{"formula": "monoclinic Nb5O12", "sg": "C2, monoclinic", "xc": "optB88-vdW", "computed band-gap energy [eV]": 0.00}
{"formula": "orthorhombic FeTeSe", "sg": "Pmn21, orthorhombic", "xc": "WC", "computed band-gap energy [eV]": 0.16}
{"formula": "C15 ZrZn2", "xc": "LAK", "computed band-gap energy [eV]": 0.00, "experiment": "band gap = 0 eV (cubic Laves, MgCu2 type, a metal, no gap)"}
{"formula": "orthorhombic KBiRu2O6", "sg": "Imm2, orthorhombic", "case": "-3% uniaxial strain along [001]", "xc": "r2SCAN", "computed band-gap energy [eV]": 0.00}
{"formula": "CsTiICl2", "sg": "P4/mmm", "case": "-1.5% uniaxial strain along [100]", "xc": "revPBE", "computed band-gap energy [eV]": 0.00}
{"formula": "Bi2SeTe2", "case": "2D slab, +1% uniaxial strain in its plane, at right angles to a shortest lattice vector", "xc": "PBEsol", "computed band-gap energy [eV]": 0.90}
{"formula": "trigonal Cd2PI", "sg": "P3m1, trigonal", "xc": "HSE06", "computed band-gap energy [eV]": 0.72}
{"formula": "monoclinic MgZn3O4", "sg": "Cc, monoclinic", "xc": "PBEsol", "computed band-gap energy [eV]": 1.26, "experiment": "MgZn3O4 (alloy, P63mc): band gap = 3.83 eV (film, optical absorption)"}
{"formula": "orthorhombic Li2GeO3", "sg": "Cmc21, orthorhombic", "xc": "HSE06@PBE", "computed band-gap energy [eV]": 5.56, "experiment": "optical gap = 6.0 eV"}
{"formula": "alpha-PbO2-type SnO2", "sg": "Pbcn, orthorhombic", "xc": "SCAN", "computed band-gap energy [eV]": 1.82, "experiment": "SnO2 (Pbcn): band gap = 3.74 eV (film, optical transmission)"}
{"formula": "W3S4Se2", "case": "2D slab", "xc": "HSE06@PBE", "computed band-gap energy [eV]": 2.43}
{"formula": "monoclinic AgAl", "sg": "Pm, monoclinic", "xc": "r2SCAN", "computed band-gap energy [eV]": 0.00}
{"formula": "monoclinic TaNbV2O10", "sg": "Pm, monoclinic", "xc": "PBE", "computed band-gap energy [eV]": 1.70}
{"formula": "scheelite-type YVO4", "sg": "I41/a, tetragonal", "xc": "PBE+U", "computed band-gap energy [eV]": 3.07, "experiment": "YVO4 (I41/amd): optical gap = 4.0 eV (approximate absorption edge)"}
{"formula": "monoclinic ZnAl2ZrN4", "sg": "Pm, monoclinic", "xc": "HSE06@PBE", "computed band-gap energy [eV]": 3.74}
{"formula": "CoAg", "sg": "P-6m2", "xc": "optB86b-vdW", "computed band-gap energy [eV]": 0.00}
{"formula": "TiSi2O6", "sg": "C2", "case": "+0.8% uniaxial strain along [010]", "xc": "PBEsol", "computed band-gap energy [eV]": 4.27}
{"formula": "In2AlAs2Sb", "sg": "P3m1", "case": "at 6 GPa", "xc": "SCAN", "remark": "doubtful: so small a gap may close between the k-points", "computed band-gap energy [eV]": 0.05}
{"formula": "Hf2TiSnS8", "case": "2D slab, +0.8% biaxial strain in its plane", "xc": "PBE", "computed band-gap energy [eV]": 0.54}
{"formula": "L21 AuCuZn2", "case": "+2% uniaxial strain along [111]", "xc": "PBEsol+D3(BJ)", "computed band-gap energy [eV]": 0.00}
{"formula": "chalcopyrite AgGaSe2", "case": "+0.8% uniaxial strain along [100]", "xc": "revPBE+D3(BJ)", "computed band-gap energy [eV]": 0.35, "experiment": "unstrained AgGaSe2 (I-42d): band gap = 1.83 eV (polycrystal, 10 K, photoluminescence)"}
{"formula": "trigonal LaLuO3", "sg": "P3m1, trigonal", "xc": "GW (G0W0 from PBE)", "remark": "doubtful", "computed band-gap energy [eV]": 5.34, "experiment": "LaLuO3 (Pnma): optical gap = 5.6 eV (at an unstated temperature, on a single crystal)"}
{"formula": "rhombohedral Ge3Sn3N8", "sg": "R-3m, rhombohedral", "case": "+2% biaxial strain in the (11-20) plane", "xc": "HSE06@PBE", "computed band-gap energy [eV]": 1.34}
{"formula": "Al3TeSeS", "case": "2D slab", "xc": "HSE06@PBE", "computed band-gap energy [eV]": 2.54}
{"formula": "trigonal CuAl5", "sg": "P-3m1, trigonal", "xc": "LDA", "computed band-gap energy [eV]": 0.00}
{"formula": "rhombohedral RbLaAsCl", "sg": "R3m, rhombohedral", "case": "-0.5% biaxial strain in the (0001) plane", "xc": "HSE06@PBE", "computed band-gap energy [eV]": 2.58}
{"formula": "calcite-type AlBO3", "xc": "PBEsol", "computed band-gap energy [eV]": 5.76}
{"formula": "tetragonal Mn2PdZn", "sg": "P4/mmm, tetragonal", "case": "+1% biaxial strain in the (001) plane", "xc": "PBE", "computed band-gap energy [eV]": 0.00}
{"formula": "hexagonal In2ZrN2S2", "sg": "P-6m2, hexagonal", "case": "at 2 GPa", "xc": "BLYP", "computed band-gap energy [eV]": 0.00}
{"formula": "monoclinic MgH4ZnO4", "sg": "P2/m, monoclinic", "xc": "HSE06@PBE", "computed band-gap energy [eV]": 5.06}
{"formula": "LuGa2AlO6", "sg": "R3", "xc": "HSE06@PBE", "computed band-gap energy [eV]": 5.16}
{"formula": "In3GaSe2S2", "sg": "P3m1", "xc": "PBE+D3(BJ)", "computed band-gap energy [eV]": 0.61}